Bi8Te9 in R-3m | r2SCAN+D3(BJ) | lattice parameter a 4.415 Å | unit cell dimension c 105.6 Å | crystallographic density D<sub>x</sub> 7.882 g/cc | average nearest-neighbor distance ⟨d<sub>NN</sub>⟩ 3.095 Å [expt.: a = 4.425 Å (powder XRD)]
In<sub>2</sub>PAs in P-4m2 | DFT (PBEsol) | lattice parameter a 4.226 Å | unit cell dimension c 5.963 Å | crystallographic density D<sub>x</sub> 5.233 g/cc | average nearest-neighbor distance ⟨d<sub>NN</sub>⟩ 2.572 Å | shortest center-to-vertex distance in the In coordination polyhedron 2.558 Å | longest In–neighbour distance in the first coordination sphere 2.614 Å